Computed values

1. triclinic C20Sb3O2F5 (space group P1, #1): r²SCAN+rVV10 cell volume per atom 12 A^3/atom
2. tetragonal Na2FeAuF6 (space group I4/mmm, #139): r²SCAN+U cell volume per atom 16 A^3/atom
3. oldhamite (calcium sulphide): HSE06 hybrid DFT cell volume per atom 23 A^3/atom [experiment: volume 23.03 Å³/atom (diffraction)]
4. tetragonal MoNi4 (space group I4/m, #87): r2SCAN meta-GGA cell volume per atom 11 A^3/atom [experiment: volume 11.66 Å³/atom (diffraction)]
5. orthorhombic MgNiGe (space group Imma, #74): r2SCAN meta-GGA cell volume per atom 15 A^3/atom [experiment: MgNiGe (Pnma): volume 15.25 Å³/atom (293 K, diffraction)]
6. hexagonal Nb2Ni3Al (space group P63/mmc, #194): r2SCAN meta-GGA cell volume per atom 13 A^3/atom
7. rhombohedral BaMgNH (space group R-3m, #166): r2SCAN meta-GGA cell volume per atom 17 A^3/atom
8. tetragonal Tl2Ag2HfSe4 (space group P42/mcm, #132): r²SCAN+rVV10 cell volume per atom 28 A^3/atom
9. orthorhombic UMn2P2 (space group Pnma, #62): r2SCAN meta-GGA cell volume per atom 17 A^3/atom
10. CaPb2I6 (space group R-3): vdW-DF-cx cell volume per atom 41 A^3/atom
11. cubic Laves phase GdMn2: r²SCAN+rVV10 cell volume per atom 20 A^3/atom
12. rhombohedral Pb2In2Sb2Te3 (space group R-3m, #166): r²SCAN+rVV10 cell volume per atom 36 A^3/atom
13. tetragonal gadolinium oxyhydroxide: r2SCAN meta-GGA cell volume per atom 11 A^3/atom
14. cubic LaRh (space group Pm-3m, #221): r2SCAN meta-GGA cell volume per atom 23 A^3/atom
15. triclinic (PHF2)(HPOF2) (space group P-1, #2): r²SCAN+rVV10 cell volume per atom 14 A^3/atom
16. cubic molybdenum trifluoride (space group Pm-3m, #221): DFT (PBE) cell volume per atom 17 A^3/atom [experiment: volume 14.81 Å³/atom (diffraction)]
17. cubic CaMgNiSn (space group F-43m, #216): DFT (PBE) cell volume per atom 20 A^3/atom
18. RbTl4Br5 (space group P4/mmm): rev-vdW-DF2 cell volume per atom 32 A^3/atom
19. cubic LaRh4As12 (space group Im-3, #204): r2SCAN meta-GGA cell volume per atom 19 A^3/atom
20. monoclinic CsTlTa2S6 (space group Cm, #8): r2SCAN meta-GGA cell volume per atom 30 A^3/atom
21. trigonal MoKrI3 (space group P-31m, #162): r²SCAN+rVV10 cell volume per atom 42 A^3/atom
22. tetragonal GaRe2O6 (space group P42/mnm, #136): DFT (PBEsol) cell volume per atom 10 A^3/atom
23. Au2O (space group Pn-3m): r2SCAN meta-GGA cell volume per atom 18 A^3/atom
24. cubic Fe6Ga2C (space group Fm-3m, #225): r2SCAN meta-GGA cell volume per atom 12 A^3/atom
25. tetragonal CsMnF4 (space group P4/n, #85): r²SCAN+U cell volume per atom 17 A^3/atom [experiment: volume 17.45 Å³/atom (293 K, diffraction)]
26. monoclinic CuFeF4 (space group C2/m, #12): r²SCAN+U cell volume per atom 12 A^3/atom
27. BaRuSi (space group P4/nmm): r2SCAN meta-GGA cell volume per atom 30 A^3/atom
28. orthorhombic BeMnCrO4 (space group Pnma, #62): r2SCAN meta-GGA cell volume per atom 9 A^3/atom
29. ZrOsTe (space group F-43m): r2SCAN meta-GGA cell volume per atom 21 A^3/atom
30. rhombohedral rubidium hexafluorobismuthate (space group R-3, #148): DFT (PBE) cell volume per atom 19 A^3/atom [experiment: volume 16.93 Å³/atom (diffraction)]
31. Cs2SnI6 (space group Fm-3m): r²SCAN+rVV10 cell volume per atom 44 A^3/atom [experiment: volume 43.67 Å³/atom (293 K, diffraction)]
32. Fe4Pd (space group R-3m): r2SCAN meta-GGA cell volume per atom 13 A^3/atom